crystal	space group	case	method	result	observed
Fr$_{2}$NiH$_{4}$	I4/mmm	pressure: 3 GPa	DD-RSH-CAM	onset of strong absorption (10 per μm) 4.789 eV; reflectance at 589 nm 7.423 %; refractive index at 589 nm 1.749; extinction coefficient at 589 nm 0.000; refractive index at 193 nm 1.825; extinction coefficient at 193 nm 0.286	-
rock-salt InAs	Fm-3m	-	DFT-HSE06	volume 22.9 Å³ per atom	InAs (F-43m): volume 27.79 Å³/atom (diffraction)
Ti$_{4}$Mn	I4/m	-	DFT (LDA)	density of states within about 0.2 eV of the Fermi level 1.237 states/eV per atom	-
W$_{2}$N$_{3}$	P6$_{3}$/mmc	-	HSE06+D3(BJ)	volume 10.7 Å³ per atom	-